Simulation summary

crystal  space group  observed  method  remark  formation energy per atom [eV per atom]
ordered Cd0.5Mg0.5S  #156  -  PET-OMAD-S (machine-learned potential)  -  -1.0
CNb2Ti  #194  -  DFT-PBEsol  -  -0.3
wurtzite boron phosphide  -  BP (cubic, F-43m): formation enthalpy -27.6 kcal/mol (298 K)  PBE+D3  -  -0.5
B2TaV  #187  -  DFT-PBEsol  -  0.1
TaSiC2  R3m  -  DFT-r2SCAN  -  0.0
α-potassium bifluoride  -  formation enthalpy -219.98 kcal/mol (298 K)  DFT (LDA)  doubtful: it includes the strain energy of another functional's geometry  -2.5
CaPbF6 (calcium hexafluoroplumbate)  #225  -  DFT-PBEsol  -  -2.7
AgAu3  P-3m1  -  SevenNet-0 (machine-learned potential)  -  0.0
SnP3  R-3m  -  WC  -  -0.1
wurtzite Si0.5Ge0.5  -  -  DFT-r2SCAN  -  0.0
B2 CoGa  -  formation enthalpy -71 kJ/mol (B2)  DFT (LDA)  -  -0.4
HfN2Ta  #187  -  WC  -  -1.8
Pb3STe2  #164  -  DFT-PBE  -  -0.4
CaB6  Pm-3m  formation enthalpy -28.6 kcal/mol (298 K)  DFT-PBE  -  -0.4
γ-magnesium orthosilicate  -  formation enthalpy -2130 kJ/mol (298.15 K)  RPBE  -  -2.6
C3TaZr2  #164  -  DFT-r2SCAN  -  -1.0